Computed values

Within Boltzmann equation in the hybrid HSE06, monoclinic NiGeO₃ in P2₁/c, no. 14 (temperature: 300) is found to have a mean width of the phonons, as a share of their frequency, in HSE06 at 300 K of 1.5 % and a share of the lattice thermal conductivity that is tunnelling between modes in HSE06 at 300 K of 8.00 %.

Within r²SCAN, rhombohedral V₃Ru₅CuGe in R3̄m, no. 166 is found to have a net magnetic moment of 0.00 μB per atom.

Within HSE06, trigonal Sn(SO₄)₂ (stannic sulfate) in P3̄, no. 147 is found to have a calculated least direct gap of 5.60 eV and a calculated band gap with spin-orbit coupling of 5.41 eV.

Within r2SCAN+rVV10, CsGaSe₂-mC64 (temperature: 300) is found to have a lattice thermal conductivity along c at 300 K by the Boltzmann equation in r2SCAN of 0.43 W/(m K).

Within r2SCAN+U, CrNbO4 in P-421m is found to have a bulk modulus of 226 GPa. As measured, CrNbO4 (alloy, P42/mnm) has a bulk modulus of 180 GPa.

hexagonal Be₄B₆O₁₂S in P6₃mc, no. 186 was studied in r²SCAN, where its density equals 2.61 g/cm³, its energy above competing phases equals 129 meV/atom and its cohesive energy equals 6.38 eV/atom.

Within r²SCAN, Na3Au5S4 in Ccc2 is found to have a formation energy of -0.62 eV per atom.

Within PBEsol, hexagonal HfRhSi in P6̄2m, no. 189 is found to have a bulk modulus of 207 GPa.

Within r²SCAN, orthorhombic Ni₂Ga in Pnma, no. 62 is found to have a density of 9.11 g/cm³, a cohesive energy of 4.38 eV/atom and a states at Fermi level of 0.67 per eV per atom.

calcite-type chromium orthoborate (temperature: 300, grain: 20) was studied in Boltzmann equation in r2SCAN (remark: without scattering by spins), where its mean lattice thermal conductivity at 300 K by the Boltzmann equation in r2SCAN equals 49.01 W/(m K), its lattice thermal conductivity in its worst direction at 300 K by the Boltzmann equation in r2SCAN equals 45.52 W/(m K), its ratio of the best direction's lattice thermal conductivity to the worst's at 300 K by the Boltzmann equation in r2SCAN equals 1.12 and its mean lattice thermal conductivity in r2SCAN at 300 K in grains of 20 nm equals 13.1 W/(m K).

Within r²SCAN, rhombohedral TiNb₂Cu in R3̄m, no. 166 is found to have a shear modulus of 41 GPa and a Young's modulus of 114 GPa.

Within r2SCAN+rVV10, tetragonal Ba₂OTe in P4/nmm, no. 129 is found to have a volume of 31.7 Å³ per atom. In the lab, it shows a volume of 31.49 Å³/atom (200 K, diffraction).

trigonal Be₅Al₁₃C₄N₁₁ in P3m1, no. 156 was studied in r2SCAN+rVV10, where its formation energy equals -1.18 eV per atom.

orthorhombic Sc₂Ir₅Ge in Pbam, no. 55 was studied in r²SCAN, where its shear modulus equals 120 GPa and its Young's modulus equals 308 GPa.

GaSb in Pbcm was studied in r2SCAN+rVV10, where its ratio of the second-greatest to the greatest of the three principal plasma energies equals 0.57, its share of sunlight that a flat surface absorbs equals 39 %, its transmittance of daylight through a film 10 nm thick equals 12 %, its plasmonic quality −ε1/ε2 at 633 nm equals 0.00, its reflectance at 633 nm equals 61 % and its contrast of the reflectance between polarisations at 633 nm equals 16 points.

HfFeSb in F-43m (double counting: fixed, bands: r2scan, kelvin: 600, wavelength: 5000) was studied in r2SCAN+DMFT at 600 K with no U on the anions and a fixed double counting, where its paramagnet's gap in DMFT's optics equals 0.0 eV, its reflectance at 5000 nm by DMFT equals 84 %, its absorption coefficient at 5000 nm by DMFT equals 24.0 per μm, its weight of the conductivity under 0.5 eV by DMFT, as a share of the bands' equals 63 %, its solar absorptance of a flat surface by DMFT equals 57 % and its daylight transmittance of a metal's 10 nm film by DMFT equals 22 %.